Simulation summary

Crystal  Space group  Case  Functional  Remark  Result  measured
TaZr2C3  No. 164  (10-10) face, 11.2 Å film  DFT (LDA)  -  density of states N(E) averaged over approximately EF ± 0.2 eV 0.409 states/eV per atom  -
FeB-type MnB  -  (001) face, 6.1 Å film  DFT (r2SCAN)  -  density of states N(E) averaged over approximately EF ± 0.2 eV 0.585 states/eV per atom; electron spin polarization in an energy window around EF -13.46 %; largest single-site spin moment (m_max) 3.259 Bohr magnetons  -
NbS2  P42/mnm  (100) surface, 9.0 Å film  DFT-PBEsol  -  density of states N(E) averaged over approximately EF ± 0.2 eV 0.887 states/eV per atom  -
Ta2W  Fmmm  (100) surface, 6.4 Å film  DFT (LDA)  -  density of states N(E) averaged over approximately EF ± 0.2 eV 1.482 states/eV per atom  -
SnAl3Y2Si  No. 8  -  DFT (r2SCAN)  -  density of states N(E) averaged over approximately EF ± 0.2 eV 0.279 states/eV per atom  -
Co3Fe  No. 10  -  DFT-PBE  -  density of states N(E) averaged over approximately EF ± 0.2 eV 0.995 states/eV per atom; electron spin polarization in an energy window around EF -56.85 %; largest single-site spin moment (m_max) 2.492 Bohr magnetons  -
Sn8PdPt  No. 21  (100) face, 13.1 Å film  DFT-PBE  -  density of states N(E) averaged over approximately EF ± 0.2 eV 0.517 states/eV per atom  -
WTaSe4  No. 59  ultrathin sheet, 2 layers  DFT (r2SCAN)  -  density of states N(E) averaged over approximately EF ± 0.2 eV 0.484 states/eV per atom  -
Ag2CuSn  P21/m  -  DFT-PBEsol  -  density of states N(E) averaged over approximately EF ± 0.2 eV 0.247 states/eV per atom  -
WGeSi  P4/nmm  (100) surface, 8.1 Å film  DFT-PBE  -  density of states N(E) averaged over approximately EF ± 0.2 eV 0.553 states/eV per atom  -
CsCl-type HgLa  -  (110) face, 8.3 Å film  DFT-PBE  -  density of states N(E) averaged over approximately EF ± 0.2 eV 1.220 states/eV per atom  -
PtGe2  No. 58  (100) face, 11.5 Å film  DFT-PBEsol  -  density of states N(E) averaged over approximately EF ± 0.2 eV 0.504 states/eV per atom  -
Ta2Nb2CN3  P3m1  (11-20) surface, 7.5 Å film  DFT-PBE  -  density of states N(E) averaged over approximately EF ± 0.2 eV 0.564 states/eV per atom  -
ZrTiN2  P4/mmm  (110) surface, 6.6 Å film  DFT (LDA)  -  density of states N(E) averaged over approximately EF ± 0.2 eV 0.433 states/eV per atom  -
fcc Ag  -  (001) face, 8.0 Å film  SCC-DFTB (tight binding)  -  density of states N(E) averaged over approximately EF ± 0.2 eV 0.266 states/eV per atom  -
NiPdB  No. 31  (100) face, 4.6 Å film  DFT (LDA)  -  density of states N(E) averaged over approximately EF ± 0.2 eV 0.588 states/eV per atom  -
SnMn3  No. 194  -  DFT-PBEsol  doubtful  density of states N(E) averaged over approximately EF ± 0.2 eV 0.959 states/eV per atom; electron spin polarization in an energy window around EF 17.25 %  -
CuNiCo  No. 44  (100) face, 3.7 Å film  DFT-PBEsol  -  density of states N(E) averaged over approximately EF ± 0.2 eV 1.325 states/eV per atom; electron spin polarization in an energy window around EF -74.96 %; largest single-site spin moment (m_max) 1.902 Bohr magnetons  -
C38-type AlMnGe  -  -  DFT-PBEsol  -  density of states N(E) averaged over approximately EF ± 0.2 eV 0.538 states/eV per atom; electron spin polarization in an energy window around EF -52.13 %; largest single-site spin moment (m_max) 1.726 Bohr magnetons  ordered moment = 1.4 μB (powder, for Mn, neutron diffraction)
CuCa2O3  No. 71  (001) face, 18.1 Å film  r2SCAN+D3(BJ)  doubtful  density of states N(E) averaged over approximately EF ± 0.2 eV 0.111 states/eV per atom  -
Cr2Ti3N5  No. 12  (100) face, 17.0 Å film  DFT-PBEsol  -  density of states N(E) averaged over approximately EF ± 0.2 eV 0.368 states/eV per atom; electron spin polarization in an energy window around EF -26.31 %; largest single-site spin moment (m_max) 1.741 Bohr magnetons  -
Ni2WTi  No. 123  (110) face, 7.5 Å film  r2SCAN+rVV10  -  density of states N(E) averaged over approximately EF ± 0.2 eV 0.966 states/eV per atom; electron spin polarization in an energy window around EF 12.14 %; largest single-site spin moment (m_max) 0.791 Bohr magnetons  -
Hf2CN  P-3m1  (10-10) surface, 8.2 Å film  DFT (LDA)  -  density of states N(E) averaged over approximately EF ± 0.2 eV 0.595 states/eV per atom  -
RuWO4  No. 65  (010) face, 10.3 Å film  DFT-PBEsol  -  density of states N(E) averaged over approximately EF ± 0.2 eV 0.447 states/eV per atom  -